DFT results

According to revPBE+D3(BJ), Pb4C3Ge [Amm2] (+1% uniaxial strain along [001]) has an electronic DOS in a window of about ±0.2 eV centered on the Fermi energy of 0.165 states/eV per atom.

At the PBEsol level, GeTaCSn [P3m1] shows a cell parameter a of 3.273 Å, a lattice parameter c of 15.87 Å, a crystal density of 8.668 g/cc and a mean nearest-neighbour distance of 2.316 Å.

According to PBEsol, ordered Ga1.5Al0.5O3 [Cm] (+0.8% (001) biaxial strain) has a calculated E_g^dir of 2.679 eV. When Ga1.5Al0.5O3 (alloy, monoclinic beta, C2/m) is measured, the band gap is 5.15 eV (film, XPS energy loss onset).

At the AM05 level, ordered Hf0.5Ti0.5O2 [Pmc21] ((100) biaxial strain, ε_∥ = +1.5%, ε_⊥ = 0) shows a calculated energy gap of 2.60 eV. When Hf0.5Ti0.5O2 (orthorhombic, Pbcn) is measured, the optical gap is 3.42 eV (film, annealed, indirect allowed transition, XPS Hf:Ti 0.38:0.62, optical absorption).

According to LDA, TeSe [P3221] (+1.6% (0001) biaxial strain) has a volume per atom of 27.3 Å³/atom.

At the PET-OMAD-S (machine-learned potential) level, Pb3Si5 [R3m] shows a ΔH_f of 0.37 eV per atom.

At the PBEsol level, AuTe2I [Pmma] ((001) biaxial strain, ε_∥ = -3%, ε_⊥ = 0) shows a mean nearest-neighbour distance of 2.807 Å, a d_min(I–first shell) of 3.205 Å and a longest I bond length in the first coordination shell of 3.957 Å.

At the PET-OMat-S (machine-learned potential) level, Rb6MnO4 [P63mc] (remark: not the ground state) shows a B_0 of 25 GPa.

According to PET-OMat-S+D3(BJ) (machine-learned potential), Al2NP [Amm2] (remark: doubtful: it relaxed to a cell whose proportions differ from the given one's by over 8%) has a volume per atom of 15.4 Å³/atom.

At the PBEsol level, Sc3InAl2N6 [Cm] (+1.5% (001) biaxial strain) (remark: doubtful) shows a mean high-frequency relative permittivity of 8.630 and a n_∞ (orientational average) of 2.938.

According to SevenNet-0 (machine-learned potential), NbTaCo4 [F-43m] (remark: without LO-TO splitting) has a highest phonon wavenumber at q = 0 (without LO–TO splitting) of 304 1/cm.

At the PBE level, IrCo2 [P3m1] (6 GPa) shows a ΔV/V of -2.352 %.

According to LDA, Mg2ZrSnO6 [P4/mmm] has a crystal density of 4.589 g/cc, a mean nearest-neighbour distance of 2.157 Å, a cell parameter a of 5.646 Å, a lattice parameter c of 4.024 Å and a Mg-site bond length averaged over the 12 nearest neighbours of 2.831 Å.

According to LDA, α-Fe (+2.4% uniaxial deformation along [001]) has an electronic DOS in a window of about ±0.2 eV centered on the Fermi energy of 0.983 states/eV per atom, a mean Fermi velocity ⟨v_F⟩ of 4.046 10⁵ m/s, a spin polarization P close to the Fermi level of 44.16 % and a maximum atom-resolved spin moment of 2.129 μB. In the lab, unstrained Fe (Im-3m) shows an ordered moment of 2.2 μB (for Fe, neutron scattering).

At the PBE+D3 level, Sb2Se2Te [R-3m] (remark: doubtful: the gap is so narrow that the bands may be crossed or inverted) shows a calculated energy gap of 0.11 eV.

At the BLYP+D3(BJ) level, B2NP [P-6m2] (1 GPa) shows a calculated E_g^dir of 0.527 eV.

According to SevenNet-l3i5 (machine-learned potential), Li2TaNbO6 [R-3] (+1% (0001) biaxial strain) has an E(ε) − E(0) of 1.533 meV atom⁻¹ and a direction-averaged in-plane stress σ_ip (positive for tension) of 2.203 GPa.

According to PBEsol, Ta4WN5 [P-6m2] (uniaxial ε_[0001] = +2%, ε_⊥ = 0) has an electronic DOS in a window of about ±0.2 eV centered on the Fermi energy of 0.252 states/eV per atom, an E(ε) − E(0) of 9.816 meV atom⁻¹ and an applied uniaxial stress (σ > 0 for tension) of 14.63 GPa.

According to r2SCAN, Cs3Rb5O4 [Cm] (Cm order with 42% unlike pairs) (remark: doubtful: it includes the strain energy of another functional's geometry) has a ΔH_f of -1.08 eV per atom.

According to PBE+D3(BJ), WZ InP (+1% uniaxial deformation along [0001]) has a calculated E_g^dir of 0.568 eV. As measured, InP (P63mc) has a band gap of 1.42 eV (nanostructure, 300 K, photoluminescence).

At the PBEsol level, PtPdTe2Se2 [P3m1] shows an electronic DOS in a window of about ±0.4 eV centered on the Fermi energy of 0.378 states/eV per atom.

At the r2SCAN level, Ag3In2Sn [P4/mmm] (+1.5% uniaxial deformation along [100]) shows a lattice parameter c of 12.87 Å, a crystal density of 8.869 g/cc, a mean nearest-neighbour distance of 3.049 Å, a d_min(Ag–first shell) of 3.039 Å, a longest Ag bond length in the first coordination shell of 3.161 Å and a strain averaged over the two transverse directions of -0.563 %.

At the optB86b-vdW level, BaAl2HfO6 [P4/mmm] shows an electron effective mass of 0.56 m_0.

At the PBE level, RuCoAl2 [P4/mmm] (at 3 GPa) shows an electronic DOS in a window of about ±0.2 eV centered on the Fermi energy of 0.552 states/eV per atom and a mean Fermi velocity ⟨v_F⟩ of 3.980 10⁵ m/s.

According to PBEsol, Au4In3Sn [Pmm2] ((010) biaxial strain, ε_∥ = +3%, ε_⊥ = 0) has a calculated energy gap of 0.00 eV.

At the PBE0 level, rock-salt CsBr [Fm-3m] (at 1 GPa) shows a calculated energy gap of 6.51 eV. When CsBr (CsCl type, Pm-3m) at ambient pressure is measured, the band gap is 7.3 eV (mostly low-temperature values).

At the r²SCAN+rVV10 level, PbSiGe2 [P3m1] shows an electronic DOS in a window of about ±0.2 eV centered on the Fermi energy of 0.102 states/eV per atom.

According to PET-OMat-S (machine-learned potential), In2Ga2Sb3As [R3m] has a ΔH_f of -0.15 eV per atom.

At the PBE level, Nb2Co3Ag [R-3m] (-0.5% uniaxial deformation along [1-100]) shows a calculated energy gap of 0.00 eV.

At the vdW-DF level, BaPbHf2O6 [P4/mmm] (-0.8% (001) biaxial strain) (remark: doubtful) shows a direction-averaged hole mass m_h (harmonic mean) of 1.553 m_0.

At the PBEsol level, a sheet of MnFeP2Te6 (remark: doubtful) shows a net magnetic moment μ of 0.26 Bohr magnetons per atom.

According to PBE, Fe2Pt2PdNi [Cm] (uniaxial ε_[100] = +3.6%, ε_⊥ = 0) has a net magnetic moment μ of 1.29 Bohr magnetons per atom.